Simulation summary

Calculations on a neutral Zr vacancy in HfZrN2 (P4/nmm) (32-atom cell) with PBEsol yield a mean density of states in a window of roughly ±0.4 eV centred on EF of 0.262 states/eV per atom. With PBEsol, we obtain for TiSi (Cmmm) a mean density of states in a window of roughly ±0.4 eV centred on EF of 0.604 states/eV per atom. With PBE, we obtain for ordered Zr0.2Ti0.8N (#12) a mean density of states in a window of roughly ±0.4 eV centred on EF of 0.416 states/eV per atom. With r²SCAN, we obtain for the neutral Nb vacancy (site 4 of 4) in Ta2Nb4C3 (#8) (27 atoms per supercell) a mean density of states in a window of roughly ±0.4 eV centred on EF of 0.403 states/eV per atom. With PBE, we obtain for AgPtCu (#156) a mean density of states in a window of roughly ±0.4 eV centred on EF of 0.400 states/eV per atom. Calculations on ZrV3 (Fm-3m) with PBE yield a mean density of states in a window of roughly ±0.4 eV centred on EF of 1.804 states/eV per atom, a maximum phonon frequency at Γ (simulation cell) of 226.4 cm⁻¹, a free-carrier plasma energy averaged over all directions of 6.106 eV, an orientation-averaged ρλ product of 4.989 10⁻¹⁶ Ω m² and a mixing enthalpy (reference states: V and Zr, both in space group Im-3m) of 172.6 meV atom⁻¹. With PBE, we obtain for a neutral In antisite on the Ag site in alpha′-Ag3In (32 atoms per supercell) (remark: doubtful) a mean density of states in a window of roughly ±0.4 eV centred on EF of 0.326 states/eV per atom. Calculations on the neutral Cd vacancy (site 1 of 2) in ordered Cd0.6Zn0.4O (#166) (30 atoms per supercell) with r²SCAN yield a mean density of states in a window of roughly ±0.4 eV centred on EF of 0.349 states/eV per atom. With r²SCAN, we obtain for the neutral Th vacancy (18-fold site) in Th2Ni17 (#194) (38 atoms per supercell) a mean density of states in a window of roughly ±0.4 eV centred on EF of 1.100 states/eV per atom, a spin polarization near the Fermi level of -66.87 %, a net magnetic moment of the simulation cell (spin only) of 17.83 μB and a largest local magnetic moment (spin contribution) of 0.734 μB. Calculations on a neutral Mg interstitial in Ba4Mg2In2Si3Ge (Fmm2) (24-atom cell) with PBE yield a mean density of states in a window of roughly ±0.4 eV centred on EF of 0.354 states/eV per atom. Calculations on a substitutional H impurity at the O site in Cu2OSe (#115) (with 25% hydrogen and -1.6% equibiaxial strain parallel to (001) in the ordered crystal's frame) with SCAN yield a mean density of states in a window of roughly ±0.4 eV centred on EF of 0.410 states/eV per atom. Calculations on CoNi3Si4 (#6) with r²SCAN yield a mean density of states in a window of roughly ±0.4 eV centred on EF of 0.264 states/eV per atom. With r²SCAN, we obtain for Hf3TaSi8 (#21) a mean density of states in a window of roughly ±0.4 eV centred on EF of 0.225 states/eV per atom. Calculations on Ge4Sn (Imm2) with r²SCAN yield a mean density of states in a window of roughly ±0.4 eV centred on EF of 0.035 states/eV per atom and a maximum phonon frequency at Γ (simulation cell) of 280.6 cm⁻¹. With optB88-vdW, we obtain for the neutral Ti vacancy (site 2 of 2) in TaTi3Se8 (#164) (36 atoms per supercell) a mean density of states in a window of roughly ±0.4 eV centred on EF of 0.502 states/eV per atom. Calculations on TaNbVN3 (#174) with SCAN (remark: doubtful) yield a mean density of states in a window of roughly ±0.4 eV centred on EF of 0.190 states/eV per atom. Calculations on a substitutional Ni impurity at the Pd site in LiPdAl2 (#225) (12.5% Ni-doped) with r²SCAN (remark: doubtful) yield a mean density of states in a window of roughly ±0.4 eV centred on EF of 0.209 states/eV per atom. With r²SCAN, we obtain for a substitutional Fe impurity at the Mo site in MoNbTe4 (#187) (1-in-4 replacement) a mean density of states in a window of roughly ±0.4 eV centred on EF of 0.524 states/eV per atom, a spin polarization near the Fermi level of 19.80 %, a net magnetic moment of the simulation cell (spin only) of 1.712 μB and a largest local magnetic moment (spin contribution) of 2.761 μB. Calculations on a neutral vanadium antisite on the W site in WVS4 (#187) (24 atoms per supercell) with r²SCAN yield a mean density of states in a window of roughly ±0.4 eV centred on EF of 0.269 states/eV per atom, a spin polarization near the Fermi level of -25.87 %, a net magnetic moment of the simulation cell (spin only) of 3.913 μB and a largest local magnetic moment (spin contribution) of 0.879 μB. With PBE, we obtain for Ba2TiNbO6 (#123) a mean density of states in a window of roughly ±0.4 eV centred on EF of 0.214 states/eV per atom. Calculations on a neutral S antisite on the Se site in NbSSe (#187) (24 atoms per supercell) with GFN1-xTB (tight binding) yield a mean density of states in a window of roughly ±0.4 eV centred on EF of 1.036 states/eV per atom. With PBEsol, we obtain for Co3PtSi4 (#146) a mean density of states in a window of roughly ±0.4 eV centred on EF of 0.349 states/eV per atom. With TPSS, we obtain for pentatantalum trisilicide (#69) a mean density of states in a window of roughly ±0.4 eV centred on EF of 0.371 states/eV per atom. With PBEsol, we obtain for a neutral N vacancy in Sc3AlN (Pm-3m) (40-atom cell) a mean density of states in a window of roughly ±0.4 eV centred on EF of 0.529 states/eV per atom. Calculations on HgGeSb2 (#160) with PBE yield a mean density of states in a window of roughly ±0.4 eV centred on EF of 0.346 states/eV per atom. With LDA+SOC, we obtain for Cl substituting for Se (next to 3 Hf) in HfTiSe4 (P-3m1) (25% Cl) a mean density of states in a window of roughly ±0.4 eV centred on EF of 0.467 states/eV per atom. Calculations on RbLi2Au3 (P-3m1) with r2SCAN+SOC yield a mean density of states in a window of roughly ±0.4 eV centred on EF of 0.256 states/eV per atom. With rev-vdW-DF2, we obtain for nickelous oxide (#139) (remark: not the ground state) a mean density of states in a window of roughly ±0.4 eV centred on EF of 0.818 states/eV per atom, a spin polarization near the Fermi level of -15.65 % and a largest local magnetic moment (spin contribution) of 1.143 μB. In the lab, NiO (Fm-3m) shows an ordered moment of 2.2 μB (for Ni, 300 K, magnetic X-ray scattering). With PBE, we obtain for the neutral Ta vacancy (site 2 of 2) in tetratantalum hafnium pentacarbide (#71) (30 atoms per supercell) a mean density of states in a window of roughly ±0.4 eV centred on EF of 0.271 states/eV per atom. Calculations on the neutral Hf vacancy (next to 2 C and 4 N) in Hf4CN3 (#139) (32 atoms per supercell) with PBEsol yield a mean density of states in a window of roughly ±0.4 eV centred on EF of 0.212 states/eV per atom. With PBEsol, we obtain for the neutral Nb self-interstitial in Nb5Se4 (#87) (27 atoms per supercell) a mean density of states in a window of roughly ±0.4 eV centred on EF of 0.574 states/eV per atom. Calculations on HfTiGe2Si2 (#22) with WC yield a mean density of states in a window of roughly ±0.4 eV centred on EF of 0.335 states/eV per atom.